DFT results

ordered Cd0.6Zn0.4Se0.2Te0.8 (I-4m2)
functional: Stillinger-Weber (force field)
lowest optical-branch frequency at the BZ center (negative for an imaginary mode): 44.62 cm-1

BaCd2S3 (Immm), on the lattice of BaSr2S3
functional: DFT-LDA
lowest optical-branch frequency at the BZ center (negative for an imaginary mode): -161.6 cm-1

Cu3Au-type VIr3
functional: DFT-LDA
lowest optical-branch frequency at the BZ center (negative for an imaginary mode): 131.4 cm-1

LaScO3 (lanthanum scandate) (P-6m2)
functional: SOGGA
lowest optical-branch frequency at the BZ center (negative for an imaginary mode): 112.7 cm-1
mean high-frequency relative permittivity: 4.029
orientationally averaged refractive index in the long-wavelength limit: 2.007
measured: LaScO3 (Pnma): refractive index 2.15 (film, ellipsometry at 400 nm)

thortveitite-type In2Ge2O7 (C2/m), +0.5% biaxial strain in the (001) plane
functional: DFT (PBEsol)
lowest optical-branch frequency at the BZ center (negative for an imaginary mode): -58.87 cm-1
mean high-frequency relative permittivity: 4.009
orientationally averaged refractive index in the long-wavelength limit: 2.002

Nb2Pd (Fmmm), ε_biax = +1% in the (100) plane
functional: HSE12s
lowest optical-branch frequency at the BZ center (negative for an imaginary mode): 71.97 cm-1

LiNbO3-type ZnTiO3 (R3c), +1.6% uniaxial strain along [1-100]
functional: DFT (PBEsol)
lowest optical-branch frequency at the BZ center (negative for an imaginary mode): 119.5 cm-1
mean high-frequency relative permittivity: 6.168
orientationally averaged refractive index in the long-wavelength limit: 2.483

SrPtO3 (Imma), ε_biax = -1% in the (100) plane
functional: DFT (PBEsol)
lowest optical-branch frequency at the BZ center (negative for an imaginary mode): -30.09 cm-1